Experimentally, SnO2 (P42/mnm) at ambient pressure has a volume of 11.91 Å³/atom (diffraction).
Task: estimate the PBEsol result for tetragonal rutile SnO2 (at 6 GPa).
Answer: volume 12 Å3/atom

When HfN (Fm-3m) is measured, the volume is 11.53 Å³/atom (diffraction).
Task: estimate the r2SCAN result for rock-salt HfN.
Answer: volume 12 Å3/atom

Experimentally, unstrained AlH3 (Pnnm) has a volume of 9.52 Å³/atom (293 K, diffraction).
Q: What does PBE give for α-alane (AlH3) (+0.75% biaxial strain in the (0001) plane)?
A: The volume is 9 Å3/atom.

Experiment gives Cd (P63/mmc) a volume of 21.59 Å³/atom (diffraction).
Task: estimate the PBEsol+D3(BJ) result for hcp Cd in P63/mmc.
Answer: volume 20 Å3/atom